[r²SCAN] Sr2NbO4 (space group Cmce): V/N = 14.6 Å³ per atom
[r2SCAN+rVV10, against HSE06's band edges] Zn4InAsSe4 (space group P1), Cu(Zn) defect: ionisation energy of the Cu acceptor (E_A − E_VBM) = 0.93 eV, deepest defect transition level, from the nearer of the VBM and CBM = 0.87 eV
[r²SCAN] NiIrSi2 (space group Pmn21): compression modulus = 205 GPa
[r²SCAN] Ti14W4B4C17 (space group P-3m1), (10-10) surface (remark: perhaps lowered by a distortion): γ_surf = 2.93 J/m²
[the study of adsorption in HSE06 (starting from r2SCAN's structures)] Zr3TaC4 (100) (space group Pm-3m): E_ad of H using HSE06 = -0.46 eV
[r2SCAN+rVV10] Ca2SnS4 (space group Cmmm): formation energy per atom = -1.62 eV atom⁻¹
[r²SCAN] defect chalcopyrite cadmium indium selenide (space group I-4): optical dielectric constant calculated with r2SCAN = 6.71
[r²SCAN] CsCl-type rhodium aluminide (110): γ_surf = 1.98 J/m²
[r²SCAN] FeCoNi2 (111) (space group P4/mmm): work function Φ = 4.92 eV
[DD-r2SCANH with spin-orbit coupling] ThMgSbN (space group P4/nmm): theoretical bandgap = 1.16 eV
[r²SCAN] Ti4Sn2O9 (space group P321): elastic shear modulus = 30 GPa, tensile modulus = 69 GPa
[r2SCAN+rVV10] ordered In0.75Ga0.25N (space group Pmn21): elastic shear modulus = 66 GPa, tensile modulus = 174 GPa
[the study of adsorption in HSE06+D4 (starting from r2SCAN's structures)] bismuth metasilicate (310) (space group Cmc21): CO adsorption energy (HSE06+D4) = -0.26 eV
[r2SCAN+rVV10] LaCu3 (space group P21/m): total magnetic moment per atom = 0.00 μB per atom
[PBEsol, at 300 K with vibrations] Mo3NiPt2 (space group Pmma): PBEsol volume at 300 K including vibrational effects = 14.34 Å³ per atom
[r²SCAN] GaSi3C3N (100) (space group Pmm2): γ_surf = 3.19 J/m²
[r²SCAN] FeGaBSe4 (space group I-4): elastic shear modulus = 25 GPa, tensile modulus = 65 GPa
[r²SCAN] Ba5Pt2Ga2O5 (space group I4/mmm), (001) surface: γ_surf = 0.47 J/m²
[r²SCAN] Sr2Mg2As2Se (space group R-3m), neutral v(Se) defect: change in net magnetic moment per vacancy = 0.00 Bohr magnetons
[r2SCAN+rVV10] (CS2)(S12) (space group R-3m), (01-12) slab: VBM depth below vacuum = 6.11 eV
[HSE06] SrHf(BO3)2 (space group R-3c): theoretical E_g (direct) = 7.22 eV
[r²SCAN] Y2NiSi3 (space group Fddd): formation energy per atom = -0.91 eV atom⁻¹
[QSGW] Hg2(S2)(SO4) (space group C2): minimum vertical gap E_g,dir in qsGW = 5.08 eV
[r2SCANh] Cs8Sn7PoI8O48 (space group P312): theoretical band gap with SOC = 2.98 eV, density ρ = 4.84 g/cm^3, energy above the convex hull of competing phases = 55 meV per atom
[r²SCAN] NdPdGa (space group Pnma): formation energy per atom = -0.89 eV atom⁻¹
[r2SCAN+rVV10] copper indium diselenide (space group C2/m): elastic shear modulus = 19 GPa, tensile modulus = 51 GPa; vs experiment: CuInSe2 (I-42d): shear modulus 21.81 GPa (polycrystal, 295 K, from pulse-echo speeds of sound); CuInSe2 (chalcopyrite, I-42d): Young's modulus 68.8 GPa (ultrasound)
[r²SCAN] Mg2Hf3N2 (space group R-3m): total magnetic moment per atom = 0.00 μB per atom
[r2SCAN+rVV10] SnNbS2 (01-12) (space group R-3m): work function Φ = 4.79 eV
[HSE06] β-Li3N (space group P63/mmc): formation energy per atom = -0.37 eV atom⁻¹; vs experiment: Li3N (P6/mmm): formation enthalpy -165 kJ/mol (298 K)
[r²SCAN] barium monosilicide (010) (space group Cmcm): E_ad (intact NH3, r2SCAN) = -0.51 eV
[r²SCAN] tantalum oxyphosphate (001) (space group Pnma): γ_surf = 1.13 J/m²
[r²SCAN] Sr3Ag2Ga9 (space group Immm), H(i) defect: E_bind (single H interstitial) = -0.24 eV, relaxation volume of one H interstitial = 5.3 Å3, change in total cell magnetisation on addition of one hydrogen atom = 0.00 Bohr magnetons